DFT results

Compound	Space group	System	Theory	Remark	Result	observed
Li2PdH4	I4/mmm	-	r2SCAN	-	magnetic moment 0.0 μB per atom	-
monoclinic Br1 H1 Pb1 Se1	C2/m, #12	-	optB86b-vdW	-	density 5.98 g/cm³; energy above competing phases 55 meV/atom	-
LaZn2Si2	I4/mmm	-	r2SCAN	-	resistivity at 300 K of a square wire 8 nm wide in r2SCAN 20.0 μΩ cm	-
cubic Li1 Sc2 Tc1	Fm-3m, #225	-	r2SCAN	-	magnetic moment 0.0 μB per atom	-
tetragonal Hg4 O4 Si1	I4_1/a, #88	-	G0W0 from r²SCAN (with r²SCAN's spin-orbit coupling added)	-	calculated least direct gap by G0W0 with spin-orbit coupling 2.66 eV; calculated excess of the least direct gap over the band gap by G0W0 with spin-orbit coupling 0.00 eV	-
BiSeI	P21/m	-	HSE06	-	calculated least direct gap 1.94 eV	BiSeI (Pnma): smallest direct gap 1.39 eV (film, room-temperature photoluminescence peak)
tetragonal Nb3 Ta2	I4/mmm, #139	-	r²SCAN, from the optical spectrum	-	plasma energy of the free electrons 7.96 eV	-
δ-ZnCl2	-	-	r²SCAN+D4 with independent particles and r²SCAN+D4's gap	-	electronic permittivity by independent particles 3.19; Abbe number 33.1; spread of the onset of absorption between polarisations 0.06 eV	-
rhombohedral As2 Li1 Sn2	R-3m, #166	-	anisotropic Eliashberg theory in r²SCAN	-	superconducting temperature by anisotropic Eliashberg theory in r2SCAN 2.7 K	-
orthorhombic Ca2 Na1 Pd2	Immm, #71	-	r2SCAN	-	density 4.46 g/cm³; energy above competing phases 70 meV/atom; cohesive energy 3.15 eV/atom; states at Fermi level 0.34 per eV per atom	-
CsIrAs	P4/nmm	-	r2SCAN	-	phonon-limited resistivity at 300 K 36 μΩ cm	-
tetragonal Bi1 H1 Mg1 Tl1	P4/nmm, #129	-	r2SCAN	-	volume 22 Å³ per atom	-
orthorhombic Cu2 H1 Mo1 Pd3	Pmm2, #25	-	r2SCAN	-	volume 12 Å³ per atom	-
hexagonal B1 Ca1 Si1	P-6m2, #187	-	r2SCAN	-	volume 16 Å³ per atom	-
rhombohedral B1 C3 Lu3 O12	R-3c, #167	-	r2SCAN	-	volume 12 Å³ per atom	-
tetragonal Ge3 La1 Pt1	I4mm, #107	-	r²SCAN with spin-orbit coupling	-	mean spin splitting at the Fermi level in r2SCAN 76 meV	-
KMo6S8	R-3	-	r²SCAN, from the Fermi surface	-	mean plasma frequency 1.40 eV	-
tetragonal Be2 Ir3 Os1 Ru2	P4/mmm, #123	-	r2SCAN	-	depth of absorption at 30.4 nm by TDDFT 18.2 nm; depth of absorption at 58.4 nm by TDDFT 4.0 nm; reflectance at 30.4 nm by TDDFT 1.48 %; reflectance at 58.4 nm by TDDFT 34.0 %	-
KHgSnF6	P-1	-	r²SCAN, of the electrons alone, at long wavelengths	-	refractive index 1.573; birefringence 0.191	-
orthorhombic Br1 S1 Y1	Pmmn, #59	-	HSE06	-	calculated band gap 3.9 eV	-
orthorhombic F4 Li1 Mo1	Cmmm, #65	-	a learned potential, quasi-harmonic to first order, on a structure that the potential relaxed and DFT didn't	-	mean linear thermal expansion at 300 K by a learned potential 16.9 10⁻⁶/K; mean Grüneisen parameter at 300 K by a learned potential 0.98; thermal pressure coefficient at 300 K by a learned potential 2.86 MPa/K; thermal expansion along a at 300 K by a learned potential 26.0 10⁻⁶/K; thermal expansion along b at 300 K by a learned potential 14.4 10⁻⁶/K; thermal expansion along c at 300 K by a learned potential 10.3 10⁻⁶/K	-
Ho2O3	P-3m1	-	r2SCAN	-	volume 13 Å³ per atom	Ho2O3 (Ia-3): volume 14.80 Å³/atom (diffraction)
NaCl-type SrO	-	-	r²SCAN, quasi-harmonic to first order	-	mean linear thermal expansion at 300 K by r2SCAN 12.4 10⁻⁶/K; mean linear thermal expansion from 300 to 1000 K by r2SCAN 13.3 10⁻⁶/K; mean Grüneisen parameter at 300 K by r2SCAN 1.58; thermal pressure coefficient at 300 K by r2SCAN 3.40 MPa/K	linear thermal expansion coefficient 13.53 10⁻⁶/K (cubic, 298 to 1273 K), Grüneisen parameter 1.743 (rock salt, 298 K, thermodynamic, from expansion, bulk modulus and heat capacity)
InOCl	Pmmn	-	HSE06	-	calculated band gap 4.0 eV	-
LiPt2Zn	Fm-3m	-	r2SCAN	-	phonon-limited resistivity at 300 K along the best direction in r2SCAN 4.23 μΩ cm; ratio of the highest to the lowest resistivity by direction in r2SCAN 1; phonon-limited resistivity at 77 K by Ziman's formula in r2SCAN 0.82 μΩ cm; rise of the phonon-limited resistivity with temperature at 300 K in r2SCAN 0.36 % per K; Drude lifetime of the electrons at 300 K 24.1 fs; plasma energy in r2SCAN 6.94 eV	-
ZnThN2	Cmcm	-	r2SCAN	-	volume 14 Å³ per atom	-
Ba2Nb2O7	Ima2	-	PBEsol, of the electrons alone, at long wavelengths	-	refractive index 2.270; birefringence 0.065	-
monoclinic Br2 Nb1 O4 Ta1	Pm, #6	-	a calculation of effective masses (r²SCAN on HSE06+D3's structure, without spin-orbit coupling)	or more	electron mass in the heaviest direction 50 mₑ	-
orthorhombic Ge1 Rh1 Ta1	Pnma, #62	-	r2SCAN	-	density 12.95 g/cm³; energy above competing phases 27 meV/atom; cohesive energy 6.35 eV/atom; states at Fermi level 0.17 per eV per atom	-
Pd3CuH2	P-4m2	-	anisotropic Eliashberg theory in PBEsol	-	superconducting temperature by anisotropic Eliashberg theory 0.0 K	-
orthorhombic F5 K3 Pd1	Pnma, #62	-	G0W0 with the Bethe-Salpeter equation (from r²SCAN)	-	calculated optical gap by G0W0 and the Bethe-Salpeter equation 1.74 eV; energy of the lowest direct exciton by G0W0 and the Bethe-Salpeter equation 1.81 eV; calculated binding energy of the exciton that the optical gap counts 3.73 eV	-
tetragonal B1 F4 Li1	I-4, #82	temperature: 300	PET-MAD, anharmonic (SCPH), at 300 K, on a structure that the potential relaxed and DFT didn't	-	volume at 300 K by SCPH in a learned potential 15.24 Å³ per atom	B1 F4 Li1 (P3121): volume 12.67 Å³/atom (200 K, diffraction)